Calculated properties

Compound  Symmetry  System  Method  Remark  Work function [eV]  measured
cubic VNiSi(110) slab  F-43m, #216  5.7 Å thin film  AM05  -  4.36  -
C40 niobium disilicide(0001) slab  P6<sub>2</sub>22, #180  4.4 Å thin film  PBEsol  -  4.40  NbSi2 (P6222): work function = 4.34 eV
orthorhombic IrWO<sub>5</sub>(010) slab  Amm2, #38  9.8 Å thin film  PBEsol  -  5.20  -
NiAs-type nickel sulphide(10-10) slab  -  8.8 Å thin film  LDA  -  5.56  -
rhombohedral Ti<sub>2</sub>CN(11-20) slab  R-3m, #166  7.5 Å thin film  r²SCAN  -  3.54  -
monoclinic Ga<sub>2</sub>PAs(001) slab  C2/m, #12  13.4 Å thin film  LDA  -  4.63  -
tetragonal HfPdBi(110) slab  I4mm, #107  14.3 Å thin film  r2SCAN+SOC  -  3.92  -
Cu3Au-type Pt<sub>3</sub>Mn(111) slab  -  6.8 Å thin film  PBE  -  5.23  -
orthorhombic W<sub>2</sub>GeSi<sub>3</sub>(010) slab  Amm2, #38  4.6 Å thin film  PW91  -  4.74  -
hexagonal AuAg(11-20) slab  P-6m2, #187  8.6 Å thin film  PBE  -  4.53  -
RbMnSb  P4/nmm  (100) surface, 11.5 Å film  PBEsol  not the ground state  2.54  -
rock salt hafnium(IV) carbide(001) slab  -  4.6 Å thin film  rVV10  -  3.29  HfC (Fm-3m): work function = 4.63 eV
orthorhombic CoPtGeSi(010) slab  Pmc2<sub>1</sub>, #26  6.0 Å thin film  optB88-vdW  -  4.57  -
hexagonal TaNbC<sub>2</sub>(11-20) slab  P-6m2, #187  6.1 Å thin film  PBE  -  3.79  -
TaNbN<sub>2</sub>  -  thin (10-10)-oriented layer, approx. thickness 10 Å, C instead of the outermost N  PBE  -  4.51  -
α-sodium ferrite(11-20) slab  R-3m, #166  4.6 Å thin film  PBE  not the ground state  3.30  -
Au  Im-3m  (001) surface, 14.9 Å film  r²SCAN  -  4.87  Au (fcc, Fm-3m): work function = 5.47 eV (single crystal, (001) face)
Ti2SiGe  C2/m  (010) surface, 7.3 Å film  PBE  -  4.10  -
TiSn<sub>4</sub>S<sub>10</sub>  -  Cl substitutional on S (Cl<sub>S</sub>) (site 1 of 5) in a sheet, 10% Cl-doped  r²SCAN  -  5.44  -
tetragonal Fe<sub>2</sub>CoNi(110) slab  P4/mmm, #123  8.2 Å thin film  PBE  -  4.71  -
half-Heusler LuNiSb(110) slab  -  8.7 Å thin film  PBEsol  -  3.69  -
Ta<sub>3</sub>Ga<sub>2</sub>  -  thin (100)-oriented layer, roughly 10 angstroms thick  PBEsol  -  4.45  -
tetragonal ZrCuSi<sub>2</sub>(100) slab  P4/nmm, #129  7.3 Å thin film  AM05  -  4.10  -
Sr2VO4  -  (001) film, about 13 Å thick  r²SCAN  -  2.02  -